compound, space group, case, measured, functional, remark, computed band-gap energy [eV]
Sr2Al3GaSe8, Pm, -, -, optB86b-vdW, -, 2.6
V2Ti4C3N3, "P3m1, No. 156", -, -, hybrid DFT (HSE06), -, 0.0
Mg2AuAlTe4, "I-42m, No. 121", -, -, vdW-DF-cx, -, 1.3
CuCNS, P63mc, -4.5% uniaxial strain along [11-20], unstrained CuCNS (P63mc): band gap = 3.6 eV, rev-vdW-DF2, -, 2.0
HfTiAg10, "I4/mmm, No. 139", -0.5% axial strain in the [001] direction, -, hybrid DFT (HSE06), -, 0.0
In5NAs4, "I4/mmm, No. 139", -, -, hybrid DFT (HSE06), -, 0.0
K3NaNb4O12, Im-3m, -2.4% biaxial strain in the (111) plane, -, MVS, -, 2.1
Nb3CN2, Immm, +4.5% shear strain between [010] and [001], -, r²SCAN+rVV10, -, 0.0
Nb3B4, "Immm, No. 71", -, "band gap = 0 eV (metallic, no gap)", DFT (PBEsol), -, 0.0
PbTi2SnO6, "Fm-3m, No. 225", under 8 GPa, -, hybrid DFT (HSE06), -, 2.2
Be2PbS3, "P-3m1, No. 164", -, -, DFT (LDA), -, 0.0
In3S4, "Fd-3m, No. 227", -, -, hybrid DFT (HSE06), -, 0.0
C4H5NO4S, "P-1, No. 2", -, -, MGGAC, -, 4.2
Al3B3N3SbP2, P31m, -, -, evGW0@PBEsol, -, 1.4
Na2SrBe2F8, R-3m, -, -, PBE0, -, 10.1
LaCoAs, "I41md, No. 109", same cell size and shape as LaPtAs, -, r²SCAN+rVV10, -, 0.0
WReSeS3, -, "sheet, +2% uniaxial strain along a shortest lattice vector", -, DFT (r2SCAN), -, 0.0
sulvanite-type copper tantalum sulfide, -, -, "optical gap = 2.7 eV (at an unstated temperature, by optical absorption)", DD-r²SCANH, -, 3.1
BaCaSn2O6, P4/mmm, -, -, AM05, -, 0.7
LaHBrI, P-3m1, -, -, DFT (LDA), -, 3.0
BaIrPb, "P4/nmm, No. 129", under 4 GPa, -, DFT (r2SCAN), -, 0.0
C8H18N2S4, "C2/m, No. 12", -, -, ωB97X, -, 7.5
rutile WO2, P42/mnm, at 1.5 GPa, -, hybrid DFT (HSE06), -, 0.0
strontium zirconium selenide, "Pnma, No. 62", -, -, DFT (LDA), doubtful: the gap is so narrow that the bands may be crossed or inverted, 0.1
AgInP2SeS5, "P1, No. 1", -, -, DFT (r2SCAN), -, 1.6
TaHfW2, "Fm-3m, No. 225", same cell size and shape as TaNbW2, -, SCAN, -, 0.0
Ti3SbO2, P-3m1, at 3 GPa, -, hybrid DFT (HSE06), -, 0.0
AlIn2Se3, P1, +2.4% uniaxial strain along [010], -, HSE06+D3, -, 1.6
GeBi2Te4, "R-3m, No. 166", "under biaxial strain of +2% in the (10-10) plane, other dimensions fixed", unstrained GeBi2Te4 (R-3m): band gap = 0.18 eV, r²SCAN+rVV10, -, 0.9
MgHg2Zn3Te6, "Pmm2, No. 25", -, -, DD-r²SCANH, -, 1.5
perovskite iron(II) titanate, -, -, -, DFT (r2SCAN), not the ground state; doubtful: the gap is so narrow that the bands may be crossed or inverted, 0.1
BaCuPSe4, "I-4, No. 82", same cell size and shape as BaCuPS4, -, hybrid DFT (HSE06), -, 2.2